Computed values

InGaSeTe (P3m1), +1.8% shear strain between [11-20] and [1-100] by optB88-vdW => computed band gap 0.26 eV
Ca₃Re₂CoO₉ (Cmcm) by PBE+U => magnetic moment per atom 0.21 Bohr magnetons per atom
BaSc₂ZrO₆ (P4/mmm) by r²SCAN => mass density 5.303 g/cm³, average distance from each atom to its closest neighbor 2.146 Å, length of lattice vector a 3.987 Å, unit cell dimension c 8.165 Å, mean distance d_avg of the 6 nearest atoms from the Sc site 2.030 Å
CoNiAu₂Sn₄ (C2/m), (001) plane strained biaxially by -4.5%, remaining dimensions unchanged by WC => density of states within about 0.2 eV of the Fermi energy 0.446 states/eV per atom, strain energy per atom 75.71 meV atom⁻¹, mean in-plane normal stress in the tension-positive convention -15.87 GPa
trigonal tellurium (P3₁21), under biaxial strain of -2% in the (0001) plane by PBE => V/N 34.1 Å³ per atom [experiment: unstrained Te (P3121): volume = 33.94 Å³/atom (diffraction)]
cubic Laves phase LuAl₂ (Fd3̄m) by MS2 => density of states within about 0.2 eV of the Fermi energy 0.571 states/eV per atom
Fe₇CoPdNi₅ (P4mm), under biaxial strain of -0.5% in the (001) plane by PBEsol => density of states within about 0.4 eV of the Fermi energy 0.918 states/eV per atom, spin polarization around the Fermi energy -29.35 %, maximum local spin moment 2.643 μB, strain energy per atom 0.463 meV atom⁻¹, mean in-plane normal stress in the tension-positive convention -1.149 GPa
wurtzite aluminium nitride, shear strain of +1.12% between the [11̄00] and [0001] directions by HSE06@PBE => computed band gap 5.53 eV [experiment: unstrained AlN (adamantine, P63mc): band gap = 6.2 eV (300 K)]
ordered Mg₀.₅Cd₀.₅Se (P3m1) by PBEsol => V/N 27.2 Å³ per atom
InBSb₂ (R3m) by LDA => density of states within about 0.2 eV of the Fermi energy 0.193 states/eV per atom, average Fermi velocity 4.493 10⁵ m/s
Li₂NiCuO₄ (Imma) by PBEsol => E_f -1.26 eV per atom
W₃FeCo₂C (Fd3̄m) by PBE => V/N 12.2 Å³ per atom
La5N4Sb (C2/m) by vdW-DF-cx => density of states within about 0.2 eV of the Fermi energy 0.186 states/eV per atom
ZrNbN2 (P-6m2), +1% biaxial strain in the (0001) plane by PBEsol => V/N 11.2 Å³ per atom
Mo₄S₃Se₄Te (Pm), +1% [010] uniaxial strain by LDA => computed band gap 0.47 eV
ordered Ge₀.₈Si₀.₂ (R3̄m) by PET-OMat-S (machine-learned potential) => single-crystal elastic constant C44 41.53 GPa, Poisson's ratio from the Hill-averaged bulk and shear moduli 0.197, theoretical Vickers hardness (H_v, empirical model) 7.029 GPa, polycrystalline longitudinal elastic wave velocity v_l 5.186 km/s, speed of sound (shear waves, polycrystal) 3.187 km/s, Debye temperature (elastic) 367.7 K